First-principles data

Compound, Space group, Method, Mean atomic volume [A^3/atom], expt.
YPtAs, "P6_3mc, no. 186", DFT (r2SCAN), 20.3, -
Sr3CoMnO7, I4mm, DFT (r2SCAN), 12.2, -
Na2CaAs, "F-43m, no. 216", r²SCAN+rVV10, 24.2, -
RbYTe2, "P6_3/mmc, no. 194", DFT (r2SCAN), 37.6, -
BeMnCl4, "Cmcm, no. 63", r²SCAN+U+rVV10, 20.9, -
CdMnO3, "Pnma, no. 62", DFT (r2SCAN), 10.2, -
BaLa2ZnS5, "I4/mcm, no. 140", r²SCAN+rVV10, 24.0, volume 24.20 Å³/atom (diffraction)
CsMnF5, "Pnma, no. 62", r²SCAN+U, 17.4, -
Gd6Co2Sn, Immm, DFT (PBE), 26.0, -
Hf7Zr2Se, "P-6m2, no. 187", DFT (r2SCAN), 22.2, -
cubic MgTi2O4, -, DFT (r2SCAN), 10.9, -
OsCdP8, "P-1, no. 2", DFT (PBE), 17.8, -
GdNi, "Cmcm, no. 63", DFT (PBE), 20.6, volume 20.66 Å³/atom (diffraction)
LiMg6GaO8, "Fm-3m, no. 225", hybrid DFT (HSE06), 9.2, -
Pu2C3-type dilanthanum tricarbide, -, r²SCAN+rVV10, 17.0, volume 17.14 Å³/atom (diffraction)
Hf4TaNb3O18, P1, r²SCAN+rVV10, 10.2, -
tI-Na2ZnSn5, -, DFT (PBE), 29.4, -
LuCu3Fe4O12, Im-3, DFT (PBE), 9.6, "volume 9.74 Å³/atom (300 K, diffraction)"
V2WO8, "C2, no. 5", r²SCANh, 12.4, -
Ni2SeBr2, "P6_3/mmc, no. 194", r²SCAN+rVV10, 20.3, -
NaSc3O2N2, "R-3m, no. 166", DFT (r2SCAN), 11.5, -
Mn2Cl5, "C2/c, no. 15", r²SCAN+U+rVV10, 22.2, -
TbHg3, "P6_3/mmc, no. 194", DFT (PBE), 24.1, -
CuFe5S8, C2, DFT (r2SCAN), 20.1, -
AgCdF4, "P2_1/c, no. 14", DFT (r2SCAN), 15.0, -
BaAlSnBi, I4/mmm, DFT (PBE), 32.4, -
ZnNi2O4, "I4_1/a, no. 88", r²SCAN+U, 9.8, -
Li2NiCoO4, "P-1, no. 2", DFT (r2SCAN), 8.1, -
K2AgZnF6, "P4/mmm, no. 123", DFT (r2SCAN), 14.8, -
ThFeSbN, "P4/nmm, no. 129", DFT (r2SCAN), 20.4, -
RbInSn, "P4/nmm, no. 129", DFT (r2SCAN), 36.1, -
AlRuO4, "P2_1/c, no. 14", DFT (r2SCAN), 9.8, -